formula	symmetry	case	lab value	functional	remark	result
cubic SrVO3	Pm-3m	-	-	WC	-	average DOS within approximately ±0.2 eV of the Fermi level 0.311 states/eV per atom; maximum local spin moment 0.000 μB
ordered Hf0.75Zr0.25O2	P1	+1.5% shear strain between [010] and [001]	-	DFT (PBEsol)	doubtful	hole effective mass (harmonic mean over directions) 2.660 m₀
spinel Cr2CuSe4	-	-	ordered moment 2.81 μB (for Cr, neutron diffraction)	SCAN	-	average DOS within approximately ±0.4 eV of the Fermi level 0.297 states/eV per atom; degree of spin polarisation around E_F 44.02 %; maximum local spin moment 2.731 μB
strontium hafnate (SrHfO3)	Imma	-0.5% uniaxial strain along [100]	SrHfO3 (Pnma): band gap 6.1 eV (film, spectroscopic ellipsometry)	AM05	-	theoretical direct band gap 4.023 eV
HfMoN3Zr	P3m1	-	-	PBE+D3(BJ)-ATM+SOC	-	theoretical band gap 0.00 eV
PdPtSi2Ti2	Pmn21	+2.4% uniaxial strain along [001], other dimensions held	-	r2SCAN meta-GGA	-	E(ε) − E(0) 8.617 meV per atom; uniaxial stress (tension positive) 7.804 GPa
O4SSeZn6	P-3m1	-	-	RPBE	doubtful: it includes the strain energy of another functional's geometry	formation enthalpy -0.70 eV atom⁻¹
CoBrCl	-	sheet, +0.5% biaxial strain in its plane	-	DFT (PBEsol)	-	⟨d_NN⟩ 2.437 Å; geometric thickness (center to center of the outermost atoms) 2.972 Å; d_min(Cl–first shell) 2.386 Å; longest center-to-vertex distance in the Cl coordination polyhedron 2.405 Å